Computed values

* wurtzite SiGe (#186): GFN1-xTB (tight binding) (remark: without LO-TO splitting) highest Γ-point phonon frequency 333 cm⁻¹; vs observed: Si0.5Ge0.5 (diamond-type random alloy, Fd-3m): highest zone-centre phonon = 490 cm⁻¹ (film, 300 K, Raman scattering)
* PtAu (#187): DFT-LDA formation energy 0.05 eV/atom